Calculated properties

* Sc2CrC2 (C2/m), (001) surface, 22.0 Å film: HSE06 WF 3.19 eV
* monoclinic Fe$_2$Ni$_3$ intermetallic (C2/m): r²SCAN+rVV10 calculated E$_g$ 0.00 eV
* MgY2Te4 (C2/m), (110) surface, 12.2 Å film: r²SCAN+D3(BJ)+SOC electron affinity (EA) 3.79 eV
* orthorhombic copper germanium sulfide (Imm2): LDA density of electronic states g(E) within roughly 0.4 eV on either side of the Fermi level 0.128 states/eV per atom
* Sr2SnS3 (C2/c): B3PW91 threshold energy for strong absorption (10 per micrometer) 3.125 eV, reflectance at 589 nm 21.43 %, n(589 nm) 2.724, imaginary refractive index (589 nm) 0.000, n(193 nm) 1.670, imaginary refractive index (193 nm) 1.755
* monoclinic TiIr$_2$ intermetallic (C2/m), Fe substitutional on Ir (next to 7 Ir and 5 Ti), 1-in-24 replacement: r²SCAN a 8.588 Å, lattice parameter b 3.883 Å, c-axis lattice parameter 5.418 Å, average nearest-neighbor distance at the 12-coordinate dopant site 2.727 Å, volume change per atom -0.279 %
* monoclinic iridium diphosphide (P2$_1$/c): HSE06 ρ 9.362 g/cc, average nearest-neighbour interatomic distance 2.244 Å, a 5.735 Å, lattice parameter b 5.785 Å, c-axis lattice parameter 5.841 Å, cell angle beta (conventional cell) 111.5 deg; vs expt.: density = 9.32 g/cm³ (300 K), a = 5.74, b = 5.79, c = 5.85 Å (powder, on the paper's own axes)
* hexagonal manganese germanide (Mn$_2$Ge) (P$\bar{6}$2m), (10$\bar{1}$0)-oriented surface, 11.1 Å thin film: GGA-PBEsol density of electronic states g(E) within roughly 0.2 eV on either side of the Fermi level 0.848 states/eV per atom, degree of spin polarisation around E$_F$ -14.78 %, max. atomic spin moment m$_s$ 3.255 μ_B
* tetragonal Nb$_5$W$_4$Mo intermetallic (P4/mmm), (1 1 0)-oriented surface, 6.8 Å thin film: r²SCAN surface energy σ 2.96 J/m^2
* tetragonal HfNbPd intermetallic (P4/nmm): HSE06 calculated E$_g$ 0.00 eV
* triclinic La$_6$GeAs$_3$S$_2$ (P$\bar{1}$): OFR2 density of electronic states g(E) within roughly 0.4 eV on either side of the Fermi level 0.282 states/eV per atom
* trigonal Ba$_2$MgSn$_6$ intermetallic (P$\bar{3}$m1), (10$\bar{1}$0)-oriented surface, 12.0 Å thin film: r²SCAN surface energy σ 0.41 J/m^2
* tetragonal FePtCu$_2$ intermetallic (I$\bar{4}$m2), neutral Fe-on-Cu antisite (site 1 of 2), 32-atom supercell: r²SCAN+rVV10 density of electronic states g(E) within roughly 0.4 eV on either side of the Fermi level 0.564 states/eV per atom, degree of spin polarisation around E$_F$ -55.85 %, total spin moment m$_s$ of the cell 32.05 μ_B, max. atomic spin moment m$_s$ 3.348 μ_B
* Y$_5$RuCu$_4$ intermetallic, slab model of the (110) surface, ≈7 Å thick, Cu → Au substitution at the outermost Cu sites: GGA-PBEsol density of electronic states g(E) within roughly 0.2 eV on either side of the Fermi level 0.811 states/eV per atom
* tetragonal Ni$_2$CuAl intermetallic (I$\bar{4}$m2), (1 0 0)-oriented surface, 3.6 Å thin film: optB88-vdW calculated E$_g$ 0.00 eV
* Ti6Bi2P (P-62m), (10-10) surface, 12.5 Å film: GGA-PBEsol surface energy σ 1.23 J/m^2
* monoclinic chromium manganese oxide (Cr$_3$Mn$_3$O$_8$) (C2/m): vdW-DF-C09 (remark: not the ground state; doubtful: the moment doesn't fit the electron count, so bands are partly filled on this k-mesh) max. atomic spin moment m$_s$ 4.475 μ_B
* Zr2BiAs (P63/mmc), In substituting for Bi, 1 in 8: r²SCAN+SOC (remark: doubtful: it includes the strain energy of another functional's geometry) ΔE$_{sub}$ 1.12 eV
* hexagonal Hf$_3$Ir$_2$RhAl$_3$ intermetallic (P$\bar{6}$2m): GGA-PBEsol formation enthalpy -0.90 eV per atom
* tetragonal cadmium mercury selenide (Cd$_4$HgSe$_5$) (I$\bar{4}$m2): Stillinger-Weber (force field) lowest optical-branch frequency at the BZ center (negative for an imaginary mode) 46.71 cm^-1
* magnesium metasilicate post-perovskite, Re substitutional on Mg, 25% Re doping: optB88-vdW total spin moment m$_s$ of the cell 0.999 μ_B, max. atomic spin moment m$_s$ 0.786 μ_B
* hexagonal zirconium titanium niobium nitride (Zr$_2$TiNbN$_4$) (P$\bar{6}$m2), (11$\bar{2}$0)-oriented surface, 7.6 Å thin film: HSE06 WF 3.86 eV
* hexagonal titanium platinum silicide (TiPtSi) (P6$_3$mc): HSE06 density of electronic states g(E) within roughly 0.4 eV on either side of the Fermi level 0.246 states/eV per atom
* BaMo2F8 (Immm): r²SCAN+D3(BJ) (remark: not the ground state) max. atomic spin moment m$_s$ 1.923 μ_B
* orthorhombic Y$_2$Pt$_{10}$Al$_3$Ga intermetallic (Amm2): r²SCAN volume per atom 15.8 Å³/atom
* tetragonal PtNi$_3$Al$_4$ intermetallic (I4/mmm), (1 0 0)-oriented surface, 10.3 Å thin film: HISS calculated E$_g$ 0.00 eV
* orthorhombic In$_3$As$_2$Sb (Cmc2$_1$): MACE-MPA-0 (machine-learned potential) incompressibility 46 GPa
* monoclinic Hg$_2$Mg$_2$BeSe$_3$Te$_2$ (Cm): GGA-PBEsol formation enthalpy -0.55 eV per atom
* Fr2NiCl6 (Fm-3m), neutral Cl vacancy, 36-atom cell, from the pure elements: r²SCAN ΔE$_f$ 0.36 eV
* orthorhombic scandium rhodium germanide (Sc$_6$Rh$_5$Ge) (Immm), (0 0 1)-oriented surface, 6.8 Å thin film: HSE06 calculated E$_g$ 0.00 eV
* cubic SrAuBi intermetallic (F$\bar{4}$3m), (1 1 0)-oriented surface, 5.0 Å thin film: LDA (remark: doubtful: it includes the strain energy of another functional's geometry) surface energy σ 0.80 J/m^2
* monoclinic HfTaSSe$_3$ (Pm): HSE06+D3(BJ) (remark: doubtful: it includes the strain energy of another functional's geometry) formation enthalpy -1.25 eV per atom